HSE06 hybrid DFT predicts that Mn6SSeTe4 in P3m1 has a maximum site-projected spin moment of 4.578 μ_B.
SCAN predicts that trigonal VW3Se7Te in P3m1 has a maximum site-projected spin moment of 1.072 μ_B.
r2SCAN meta-GGA predicts that tetragonal Rb2VCl2Br4 in I4/mmm (parallel magnetic moments) has a maximum site-projected spin moment of 1.029 μ_B.
HSE06 hybrid DFT gives orthorhombic KMn2F7 in Cmmm a maximum site-projected spin moment of 3.476 μ_B.
DFT-LDA gives orthorhombic IrAsO2F6 in Cmmm a maximum site-projected spin moment of 1.133 μ_B.
PBEsol+SOC gives tetragonal CeRhNiSnSb in P4/nmm a maximum site-projected spin moment of 0.307 μ_B and a magnitude of the largest atomic orbital magnetic moment of 0.411 μ_B.
DFT (PBEsol) gives GdF3 in P63/m (remark: doubtful) a maximum site-projected spin moment of 6.827 μ_B.
HSE06 hybrid DFT predicts that spinel Ni2GeO4 (uniaxially strained by -1.5% along [110]) has a maximum site-projected spin moment of 1.710 μ_B, a total energy per atom referenced to zero strain of 1.833 meV per atom and a uniaxial stress σ (positive in tension) of -3.811 GPa. Experimentally, unstrained Ni2GeO4 (spinel, Fd-3m) has an ordered moment of 2.2 μB (for Ni, neutron diffraction).
HSE06 hybrid DFT predicts that orthorhombic CoNiZnO4 in Imma has a maximum site-projected spin moment of 0.891 μ_B.
AM05+SOC predicts that rhombohedral CsMnF6 in R-3m (in the unit cell of CsReF6) has a maximum site-projected spin moment of 1.836 μ_B and a magnitude of the largest atomic orbital magnetic moment of 0.100 μ_B.
HSE06 hybrid DFT gives monoclinic FeSCl in C2/m (remark: doubtful: a missing or small moment may come from starting with too little spin, or none) a maximum site-projected spin moment of 1.040 μ_B.
HSE06 hybrid DFT gives zinc-blende MnTe (ε_biax = -1.5% in the (111) plane) a maximum site-projected spin moment of 4.516 μ_B. In the lab, unstrained MnTe (NiAs type, P63/mmc) shows an ordered moment of 5 μB (for Mn).
BLYP predicts that rhombohedral BaNiS2O8 in R-3 has a maximum site-projected spin moment of 1.647 μ_B.
r2SCAN meta-GGA predicts that CrPd9Au2 in I4/mmm (I4/mmm order with 56% unlike pairs) (remark: doubtful) has a maximum site-projected spin moment of 3.476 μ_B and a ΔE vs. P4/mmm order of 5.490 meV per atom.
SCAN gives trigonal KCdCrBr6 in P312 (ε_biax = +0.5% in the (0001) plane) a maximum site-projected spin moment of 2.963 μ_B.
r2SCAN meta-GGA gives LiLa2RuO6 in C2/m a maximum site-projected spin moment of 2.012 μ_B. Experiment gives LiLa2RuO6 (P21/c) an ordered moment of 2.2 μB (powder, for Ru, neutron diffraction).
DFT (PBEsol) predicts that monoclinic MnNiV2O7 in C2 (remark: not the ground state) has a maximum site-projected spin moment of 3.814 μ_B.
HLE16 predicts that trigonal KMnVF6 in P312 has a maximum site-projected spin moment of 4.734 μ_B.
HSE06+D3(BJ) predicts that monoclinic ordered Hf0.5Zr0.5VSe4 in P2/m (pressure: 4 GPa) has a maximum site-projected spin moment of 1.394 μ_B.
HSE06 hybrid DFT gives trirutile-type NiTa2O6 a maximum site-projected spin moment of 1.734 μ_B. When NiTa2O6 (P42/mnm) is measured, the ordered moment is 1.6 μB (for Ni, 1.5 K, neutron powder diffraction).
HSE12s predicts that monoclinic CuOF in C2/m has a maximum site-projected spin moment of 0.439 μ_B.
HISS predicts that rhombohedral InGaCrAlO6 in R3 (parallel magnetic moments) has a maximum site-projected spin moment of 2.442 μ_B.
HSE06 hybrid DFT predicts that trigonal BaTaRhO6 in P312 has a maximum site-projected spin moment of 1.230 μ_B.
optPBE-vdW predicts that rhombohedral Y6IrO12 in R-3 (uniaxially strained by +1.5% along [0001]) has a maximum site-projected spin moment of 1.566 μ_B.
HSE03 gives trigonal Sr3NiNb2O9 in P-3m1 a maximum site-projected spin moment of 1.721 μ_B.
rev-vdW-DF2 gives VInSbF6 in P3 (spins parallel) a maximum site-projected spin moment of 2.588 μ_B.
HSE06 hybrid DFT gives monoclinic KTiSe2 in C2/c a maximum site-projected spin moment of 0.898 μ_B.
r2SCAN meta-GGA gives tetragonal VSn4 in I-42m (uniaxially strained by +1% along [100]) (remark: doubtful) a maximum site-projected spin moment of 1.950 μ_B.
HSE06 hybrid DFT predicts that tetragonal Cs2CrClBr5 in I4mm (spins antiparallel between neighbouring (001) planes) has a maximum site-projected spin moment of 2.440 μ_B.
r2SCAN meta-GGA predicts that Ca2IrGaO6 in C2/m has a maximum site-projected spin moment of 1.114 μ_B.
MGGAC gives YUO4 in P4/mmm (+1.6% biaxial strain in the (001) plane) a maximum site-projected spin moment of 1.155 μ_B.
PBEsol+SOC predicts that triclinic CuV2O6 in P-1 has a maximum site-projected spin moment of 0.563 μ_B and a magnitude of the largest atomic orbital magnetic moment of 0.046 μ_B. Measurements on it find an ordered moment of 0.72 μB (for Cu, assuming one of two possible magnetic structures, extrapolated to 0 K, by neutron diffraction, on a powder).